Simulation summary

In experiments on SiB6 (Pm-3m), a = 4.13 Å (diffraction). We ran r2SCAN+D4 on cubic silicon hexaboride and found that its cell parameter a is 4.117 Å.
When Heusler Ru2HfSn is calculated with r2SCAN+D4, the cell parameter a is 6.391 Å.
Experiment gives La2O2Te (I4/mmm) a = 4.12, c = 13.1 Å (tetragonal). When lanthanum oxytelluride (La2O2Te) in I4/mmm, tetragonal is calculated with DFT-PBEsol, the cell parameter a is 4.083 Å and the c is 12.948 Å.
Experimentally, ZrSe2 (P-3m1) has a = 3.79, c = 6.18 Å (CdI2 type). We ran DFT-HSE06 on CdI2-type zirconium diselenide and found that its cell parameter a is 3.797 Å and its c is 6.777 Å.
Experimentally, SbTeI (C2/m) has a = 13.698, b = 4.229, c = 9.191 Å (monoclinic, single crystal, single-crystal XRD, on the paper's own axes). When antimony telluroiodide (SbTeI) in C2/m, monoclinic is calculated with vdW-DF3-opt2, the cell parameter a is 13.719 Å, the b-axis length is 4.243 Å, the c is 9.220 Å and the angle β between lattice vectors a and c is 128.36 °.
Experiment gives NbMn2 (P63/mmc) a = 4.86, c = 7.96 Å (MgZn2 type (C14)). We ran rev-vdW-DF2 on NbMn2 in P63/mmc, hexagonal and found that its cell parameter a is 4.782 Å and its c is 7.858 Å.
When HoPt2 (Fd-3m) is measured, a = 7.591 Å (diffraction). When HoPt2 in Fd-3m is calculated with BLYP, the cell parameter a is 7.802 Å.
As measured, CaFeSi2O6 (C2/c) has a = 9.845, b = 9.029, c = 5.245 Å (single crystal, 298 K, single-crystal X-ray diffraction, on the paper's own axes). When CaFeSi2O6 in C2/c is calculated with DFT (LDA), the cell parameter a is 9.822 Å, the b-axis length is 8.688 Å, the c is 5.116 Å and the angle β between lattice vectors a and c is 103.64 °.
As measured, Cr5B3 (I4/mcm) has a = 5.46 Å (Cr5B3 type). When Cr5B3 in I4/mcm, tetragonal is calculated with DFT-PBE, the cell parameter a is 5.434 Å and the c is 9.947 Å.
Experimentally, Be2SiO4 (R-3) has a = 12.472, c = 8.253 Å. When Be2SiO4 in R-3 is calculated with r2SCAN+D3, the cell parameter a is 12.430 Å and the c is 8.219 Å.
Experimentally, Nb3Sn (Pm-3n) has a = 5.293 Å (A15, 298 K). When cubic niobium-tin is calculated with vdW-DF3-opt2, the cell parameter a is 5.283 Å.
As measured, As2S3 (P21/c) has a = 4.22, b = 9.57, c = 11.46 Å (monoclinic layered orpiment, powder XRD, on the paper's own axes). We ran PBE+D3 on orpiment (As2S3) in P21/c and found that its cell parameter a is 4.050 Å, its b-axis length is 9.390 Å, its c is 12.218 Å and its angle β between lattice vectors a and c is 108.90 °.